DFT results

Q: What does DFT-PBEsol give for TaMnPt2 (space group I4/mmm) (remark: doubtful)?
A: The element-resolved orbital moment for the most magnetic element is 0.023 μ_B.

Q: What does DFT-PBEsol give for NaNi2AlSe4 (space group I-42m)?
A: The mass per unit volume is 4.893 g/cm^3, the mean nearest-neighbor separation is 2.398 Å, the lattice parameter a is 6.212 Å, the cell length c is 8.499 Å and the average Ni-site bond length (4 nearest neighbors) is 2.333 Å.

Task: estimate the DFT-PBEsol result for Y5LiIn4 (space group P4/mmm, tetragonal) (+1.6% strain applied along the [100] axis).
Answer: density of states N(E) averaged over approximately E_F ± 0.2 eV 0.707 states/eV per atom, strain energy E_s 0.755 meV per atom and uniaxial stress (tension positive) 0.463 GPa

Q: What does DFT-PBEsol give for Mn2NiPd (space group P4/nmm) (remark: not the ground state)?
A: The B_0 is 178 GPa.

Q: What does PBEsol0 give for AuInGeSe2S2 (space group C2, monoclinic) (-0.8% strain applied along the [100] axis)?
A: The calculated band gap E_g is 2.3 eV.

Task: estimate the BLYP result for Au4AgGa (space group Cmmm).
Answer: enthalpy of formation 0.0 eV/atom

Task: estimate the hybrid DFT (HSE06) result for chalcopyrite copper aluminum sulfide (space group I-42d, tetragonal) (strained +2.25% in shear between [100] and [001]).
Answer: calculated smallest direct gap 3.183 eV, directional harmonic mean hole mass ⟨1/m_h*⟩⁻¹ 0.783 m0, strain energy E_s 1.493 meV per atom and shear stress component 1.131 GPa
When unstrained CuAlS2 (I-42d) is measured, the hole mass is 1.1 m_e (single crystal, heavy holes, topmost valence band V1, from exciton translation mass 1.0-1.3, exciton reflectivity analysis). When unstrained CuAlS2 (chalcopyrite, I-42d) is measured, the band gap is 3.49 eV (direct).

Q: What does SevenNet-0 (machine-learned potential) give for Ga3Al2P4Sb (space group R3m, rhombohedral) ((11-20) biaxial strain, ε = -2.25%)?
A: The mean atomic volume is 22 Å^3/atom.

Task: estimate the PET-OMat-S (machine-learned potential) result for Ti2HfZrRh12 (space group I4/mmm, tetragonal).
Answer: B_0 218 GPa

Task: estimate the DFT (r2SCAN) result for In2Ga3P5 (space group Imm2, orthorhombic) ((100) biaxial strain, ε = +0.8%).
Answer: calculated smallest direct gap 1.399 eV
Experiment gives Ga0.6In0.4P (alloy, F-43m) an optical gap of 1.85 eV (continuous film 3-3.5 nm thick on GaP(111), ion-implanted and annealed, light absorption edge extrapolation).

Task: estimate the N12 result for Zr2V2B3 (space group C2/m, monoclinic) (remark: doubtful: it includes the strain energy of another functional's geometry).
Answer: enthalpy of formation -0.4 eV/atom

Task: estimate the hybrid DFT (HSE06) result for monoclinic Ba2BiTaO6 (+3% biaxial strain in (010), no Poisson relaxation).
Answer: calculated band gap E_g 3.6 eV
Measurements on Ba2BiTaO6 (R-3) find a band gap of 3.2 eV (film, 40 nm, optical absorption).

Task: estimate the PET-OMAD-S (machine-learned potential) result for InGa3Al2N6 (space group C222).
Answer: B_0 176 GPa

Q: What does DFT-PBEsol give for Cs2NaMnH6 (space group P-3m1, trigonal) (ferromagnetic alignment)?
A: The magnetic moment per atom is 0.2 Bohr magnetons per atom.

Q: What does HSE06+D3(BJ) give for C6H21BN3P (space group Cc, monoclinic)?
A: The calculated band gap E_g is 6.2 eV.

Q: What does PET-OMat-S (machine-learned potential) give for RuPt3Ni4Ge4 (space group P3m1, trigonal) (remark: doubtful: it relaxed to a cell whose proportions differ from the given one's by over 8%; without LO-TO splitting)?
A: The maximum zone-center phonon frequency (no LO-TO splitting) is 290 1/cm.